Calculated properties

formula, symmetry, method, average volume per atom [Å³ per atom], expt.
BaMg2Si2, I4/mmm, SevenNet-l3i5 (machine-learned potential), 24, volume = 23.98 Å³/atom (diffraction)
V3Mo3Sn2, R32, r2SCAN, 16, -